Zr3WN6 (space group R3) / DFT-HSE06 / theoretical Eg 2.27 eV
Cu2Ga2SeS3 (space group C2, monoclinic) / HSE06+D3 / theoretical Eg 2.13 eV; vs measured: CuGaS1.5Se0.5 (alloy, I-42d): optical gap = 2.14 eV (absorption)
Cu2MgSiTeSe3 (space group Cm, monoclinic) / r2SCAN+rVV10 / theoretical Eg 1.14 eV
BaMg2Ga2N4 (space group Cm, monoclinic) / DFT-r2SCAN / theoretical Eg 2.49 eV
cristobalite-type BPO4 (space group I-4) / DFT-HSE06 / theoretical Eg 9.52 eV
hollandite-type BaTi6O12 (space group I4/m, tetragonal) / r2SCAN+U / theoretical Eg 0.56 eV
HgZnS2 (space group R3m, rhombohedral) / DD-r2SCANH with spin-orbit coupling / theoretical Eg 1.58 eV
Cu2ZnSiS4 (space group Pmn2_1, orthorhombic) / DD-r2SCANH with spin-orbit coupling / theoretical Eg 2.86 eV; vs measured: band gap = 3.04 eV (orthorhombic, wurtzite-derived)
MgPdTe (space group F-43m) / DFT-r2SCAN / theoretical Eg 0.00 eV
HgCd4Te5 (space group I-4m2) / DD-RSH-CAM with spin-orbit coupling / theoretical Eg 1.24 eV; vs measured: HgCd4Te5 (alloy, F-43m): band gap = 1.05 eV (300 K, optical transmission)
MgGa2SnN4 (space group Pc, monoclinic) / r2SCAN+rVV10 / theoretical Eg 1.77 eV
BaTi5O11 (space group P2_1/c, monoclinic) / DFT-HSE06 / theoretical Eg 4.38 eV